{"compound": "AgMnCl3", "space_group": "Pm-3m", "method": "r2SCAN+U", "enthalpy of formation [eV per atom]": -0.99}
{"compound": "tetragonal BaYCuFeO5", "space_group": "P4/nmm, tetragonal", "method": "r2SCAN", "calculated E_g (direct) [eV]": 1.01}
{"compound": "orthorhombic FrFeF4", "space_group": "Pmma, orthorhombic", "method": "r2SCAN+U fit to orders, Monte Carlo", "Néel point from a spin-model fit to magnetic orders [K]": 183}
{"compound": "TiNi3", "space_group": "R-3m", "method": "PBE", "volume [A^3/atom]": 11.8, "observed": "TiNi3 (P63/mmc): volume = 11.67 Å³/atom (diffraction)"}
{"compound": "Cs2HgF4", "space_group": "I4/mmm", "method": "HSE06", "enthalpy of formation [eV per atom]": -2.27}
{"compound": "cubic LiIr2Al", "space_group": "Fm-3m, cubic", "method": "PBE", "volume [A^3/atom]": 13.0}
{"compound": "rhombohedral TlOCl", "space_group": "R-3m, rhombohedral", "method": "r2SCAN+rVV10", "E_exfol [meV Å⁻²]": 14.6, "electron affinity χ of an isolated single layer [eV]": 6.76}
{"compound": "orthorhombic LaInTe2", "space_group": "Amm2, orthorhombic", "method": "HSE06", "enthalpy of formation [eV per atom]": -1.30}
{"compound": "tetragonal Cu2GaSe2I", "space_group": "P-4m2, tetragonal", "method": "r2SCAN+rVV10", "crystallographic density D_x [g/cm³]": 5.76, "energy relative to competing phases [meV atom⁻¹]": 24, "atomization energy per atom [eV per atom]": 3.44}
{"compound": "rhombohedral Ca2Pd3Ge", "space_group": "R-3m, rhombohedral", "method": "r2SCAN", "enthalpy of formation [eV per atom]": -0.81}
{"compound": "orthorhombic ThFeCo2Ni2", "space_group": "Cmmm, orthorhombic", "method": "r2SCAN", "net magnetic moment μ [μB/atom]": 0.00}
{"compound": "tetragonal EuNiIr", "space_group": "P4122, tetragonal", "method": "r2SCAN", "enthalpy of formation [eV per atom]": -0.43}
{"compound": "triclinic MnVO3", "space_group": "P-1, triclinic", "system": "transition: Néel", "method": "r2SCAN linear response", "Curie-Weiss temperature from linear response [K]": -154, "observed": "Curie-Weiss temperature = -430 K (ilmenite type (MnVO3 I), Curie-Weiss fit above 100 K, sample not entirely pure)"}
{"compound": "Li2Ca", "space_group": "P6222", "method": "r2SCAN", "crystallographic density D_x [g/cm³]": 1.03, "energy relative to competing phases [meV atom⁻¹]": 79, "atomization energy per atom [eV per atom]": 1.69, "density of states at the Fermi energy [per eV per atom]": 0.80}
{"compound": "cubic Cs2HfCl6", "space_group": "Fm-3m, cubic", "method": "HSEsol", "calculated E_g (direct) [eV]": 5.55, "crystallographic density D_x [g/cm³]": 3.88, "energy relative to competing phases [meV atom⁻¹]": -68, "observed": "optical gap = 5.6 eV (powder, photoluminescence excitation maximum of the intrinsic 375 nm emission), density = 3.9 g/cm³ (single crystal)"}
{"compound": "Cs3BiF6", "space_group": "P21/c", "method": "PBE", "enthalpy of formation [eV per atom]": -2.65}